orthorhombic ordered CdSe₀.₅Te₀.₅ (space group #31), (110) face, 8.0 Å film; BLYP; conduction band minimum below the vacuum level: 4.2 eV
monoclinic AuAlS₂ (space group #13), (110) face, 12.6 Å film; PBEsol; conduction band minimum below the vacuum level: 5.1 eV
anticotunnite lithia, (001) face, 14.6 Å film; HSE06; conduction band minimum below the vacuum level: 0.8 eV
orthorhombic CaO₄Cl₂ (space group #68), two-dimensional (2D) nanosheet, 2 layers; r2SCAN+D4; conduction band minimum below the vacuum level: 1.5 eV
rhombohedral InGa₂B₂Sb₅ (space group #160), (112̄0) face, 4.1 Å film; LDA; conduction band minimum below the vacuum level: 4.0 eV
MgSbSe2Br, (110) film, about 11 Å thick (on the ordered crystal's own axes); r²SCAN; conduction band minimum below the vacuum level: 4.2 eV
rhombohedral ordered Hg₀.₇₅Zn₀.₂₅Te (space group #160), (112̄0) face, 6.8 Å film; PBEsol+D3; conduction band minimum below the vacuum level: 3.7 eV
K2SCl4Br2 (space group I4/m), (101) surface, 17.0 Å film; HSEsol; conduction band minimum below the vacuum level: 4.0 eV
Na2HgSe2 (space group I4/mmm), (110) surface, 9.0 Å film; HSE06; conduction band minimum below the vacuum level: 3.3 eV
rhombohedral ordered AlP₀.₄Sb₀.₆ (space group #160), (112̄0) face, 6.2 Å film; HSE06; conduction band minimum below the vacuum level: 4.8 eV
Ga₃Al₂NP₄, film with its surfaces parallel to the (010) planes, about 8 Å thick (on the ordered crystal's own axes), with Sb for the outermost P; PBEsol; conduction band minimum below the vacuum level: 3.9 eV
tetragonal SrYSe₂F (space group #129), (100) face, 4.1 Å film; PBEsol; conduction band minimum below the vacuum level: 3.6 eV
RhTeBr (space group C2/m), sheet, 3 layers; r2SCAN+D3(BJ); conduction band minimum below the vacuum level: 4.5 eV
monoclinic HfPt₂Se₃Te₃ (space group #8), two-dimensional (2D) nanosheet, 2 layers; HSE06+D3(BJ) (remark: doubtful: this k-mesh is coarse for a metal); conduction band minimum below the vacuum level: 4.4 eV
monoclinic GaAlNSb (space group #9), (010) face, 11.2 Å film; HSE06; conduction band minimum below the vacuum level: 3.6 eV
Na₂Tl₃Br₅, film with its surfaces parallel to the (100) planes, about 13 Å thick (on the ordered crystal's own axes); HSE06; conduction band minimum below the vacuum level: 2.7 eV
monoclinic In₄NP₂As (space group #8), (010) face, 6.0 Å film; r²SCAN; conduction band minimum below the vacuum level: 4.3 eV
tetragonal tin(II) selenide (space group #139), (110) face, 6.0 Å film; HSE06; conduction band minimum below the vacuum level: 3.7 eV; vs observed: SnSe (orthorhombic (GeS-type, Pnma)): electron affinity = 4.03 eV ((100) face, photoemission plus optical absorption)
CaI2, sheet; r2SCAN+rVV10; conduction band minimum below the vacuum level: 2.7 eV
rhombohedral scandium sesquiselenide (space group #166), two-dimensional (2D) nanosheet, 1 layer; r2SCAN+rVV10; conduction band minimum below the vacuum level: 4.9 eV
orthorhombic Sr₂ZnPAs (space group #36), (100) face, 6.3 Å film; HSE06; conduction band minimum below the vacuum level: 3.1 eV
trigonal RbMgSbBr₆ (space group #149), (112̄0) face, 3.5 Å film; HSEsol (remark: doubtful: the cell's symmetry or starting geometry may have kept it from a lower structure); conduction band minimum below the vacuum level: 4.1 eV
monoclinic BaScAuSe₃ (space group #11), (010) face, 4.1 Å film; r2SCAN+SOC; conduction band minimum below the vacuum level: 3.4 eV
Cs2AuBr7 (space group I4/mmm), (100) surface, 4.0 Å film; r²SCAN; conduction band minimum below the vacuum level: 5.1 eV